Computed values

Compound	Symmetry	System	Functional	Remark	Result	measured
ordered AlP0.5As0.5 (11-20) surface	R3m	d_slab = 7.9 Å	PET-OMat-S (machine-learned potential)	-	surface energy 0.77 J m⁻²	-
Ta4NbC5	R-3m	-	DFT-r2SCAN	-	a-axis lattice constant 3.161 Å; c-axis length 38.72 Å	-
ordered In0.5Ga0.5As	Amm2	neutral gallium-on-indium antisite defect (site 3 of 3), 32 atoms per supercell	DFT-r2SCAN	-	calculated largest E_g near the Fermi energy 0.293 eV; calculated occupied-unoccupied gap 0.293 eV	undoped In0.5Ga0.5As (alloy, F-43m): band gap 0.81 eV
orthorhombic PtSi	Pnma	neutral Si vacancy, 32-atom cell	DFT-PBEsol	-	DOS near E_F (about ±0.4 eV) 0.226 states/eV per atom	-
MnFePtCo	P4mm	(110) surface, 4.1 Å film	MACE-MPA-0 (machine-learned potential)	-	surface energy 1.89 J m⁻²	-
ordered Cd0.5Mg0.5S0.5Te0.5 (11-20) surface	P3m1	d_slab = 8.6 Å	PET-MAD-S 1.6 (machine-learned potential)	-	surface energy 0.29 J m⁻²	-
germanium(IV) nitride (Ge3N4)	I-43d	oxygen-on-nitrogen substitution, substituted fraction x = 1/16	SevenNet-0 (machine-learned potential)	-	ΔE_sub -1.65 eV	-
rock-salt SrO	Fm-3m	(110) surface, 5.4 Å film	HSE06@PBE	-	calculated min. direct gap 2.471 eV	bulk SrO (NaCl type, Fm-3m): smallest direct gap 5.79 eV (single crystal, 2 K, direct gap at X point)
ordered AlP0.6Sb0.4	I-4m2	-	PET-OMat-S+D3(BJ) (machine-learned potential)	-	lowest optical-branch frequency at the BZ center (negative for an imaginary mode) 52.49 cm-1	-
GeSi5C6	P3m1	nitrogen-on-carbon substitution (site 5 of 6), substituted fraction x = 1/24	DFT-PBE	doubtful: it includes the strain energy of another functional's geometry	ΔE_sub -0.01 eV	-
ordered W0.5Mo0.5O2	Cm	-	PBE+D3(BJ)	-	directional harmonic mean hole mass ⟨1/m_h*⟩⁻¹ 0.479 m_0; modulus of rigidity (Hill average) 57.95 GPa; aggregate Young's modulus Y (VRH) 147.4 GPa; Poisson's ratio (Voigt–Reuss–Hill average) 0.272	-
anatase IrO2	I41/amd	(110) surface, 5.5 Å film	DFT-r2SCAN	-	CBM depth below vacuum 5.46 eV	-
Ge3Si2C3	P3m1	-	DFT-PBEsol	doubtful: it includes the strain energy of another functional's geometry	E_f 0.43 eV atom⁻¹	-
GeSb2SeTe3	-	atomically thin sheet	WC	doubtful	ionization potential 4.90 eV	-
cesium osmium oxide (CsOs2O6)	I41/amd	chlorine-on-oxygen substitution, substituted fraction x = 1/24	DFT-r2SCAN	-	ΔE_sub 1.01 eV	-
titanium gallium arsenide (Ti2GaAs3)	P-6m2	beryllium-on-gallium substitution, substituted fraction x = 1/4	MACE-MPA-0 (machine-learned potential)	-	ΔE_sub 0.26 eV	-
HfTa2C3	Cmcm	(001) surface, 6.7 Å film	PET-OMat-S (machine-learned potential)	-	surface energy 1.38 J m⁻²	-
TiCrH	Amm2	(010) surface, 8.0 Å film	PW91	doubtful	work function φ 3.09 eV	-
CsRbLiInCl6	F-43m	Ti substituting for In, 1 in 4	DFT-PBE	-	maximum atom-resolved spin moment 1.045 μB	-
LiAlS2	C2	-	PBE+D3(BJ)	-	static dielectric constant κ 7.5	-
FeB-type HfSi	Pnma	(100) surface, 10.2 Å film	DFT-PBEsol	-	DOS near E_F (about ±0.2 eV) 0.546 states/eV per atom	-
Janus SnSSe	P3m1	sheet, 1 layer	HSE06@PBE	-	calculated band gap E_g 1.70 eV	SnSSe (alloy, P-3m1): band gap 1.59 eV (nanostructure, diffuse reflectance)
bcc molybdenum	-	-	SCAN	-	average volume per atom 15.5 A^3/atom	volume 15.58 Å³/atom (diffraction)
AuAlSe2	Pmn21	sheet, 3 layers	PBE+D3	doubtful	CBM depth below vacuum 4.69 eV	-
rutile SnO2	P42/mnm	neutral O interstitial, 24-atom cell, O-rich	DFT-PBE	-	E_form 2.40 eV	-
SnGe	I-4m2	-	DFT-PBEsol	-	a-axis lattice constant 4.315 Å; c-axis length 18.41 Å; crystal density 5.560 g/cm³; nearest-neighbor distance averaged over all atoms 2.612 Å; average distance d_avg from Ge to the 4 nearest atoms 2.573 Å	-
1T-NbS2	P-3m1	-	DFT-r2SCAN	-	calculated band gap E_g 0.00 eV	NbS2 (phase not stated): band gap 0 eV (a metal, no gap)
aluminum hafnium carbide (Al4Hf2C5)	C2/m	molybdenum-on-hafnium substitution, substituted fraction x = 1/6	vdW-DF-cx	doubtful: it includes the strain energy of another functional's geometry	ΔE_sub 2.40 eV	-
InAl2AsSb2	Cm	-	PET-OMat-S+D3(BJ) (machine-learned potential)	-	modulus of rigidity (Hill average) 26.49 GPa; aggregate Young's modulus Y (VRH) 68.37 GPa; Poisson's ratio (Voigt–Reuss–Hill average) 0.290; theoretical Vickers hardness (H_v, empirical model) 4.000 GPa; longitudinal sound velocity v_l (polycrystalline) 4.359 km s⁻¹; transverse acoustic velocity v_T in polycrystalline form 2.370 km s⁻¹	-
Ca2PI	R-3m	(11-20) surface, 12.9 Å film	AM05	-	ionization potential 3.37 eV	-
titanium molybdenum nitride (TiMoN2)	P-6m2	neutral interstitial oxygen atom, 36 atoms per supercell	DFT-PBE	-	largest displacement magnitude among host-lattice atoms 0.560 Å	-
alpha-Ga2O3	R-3c	(0001) surface, 11.2 Å film	DFT-PBEsol	-	CBM depth below vacuum 4.08 eV	Ga2O3 (β): electron affinity 4 eV (bulk)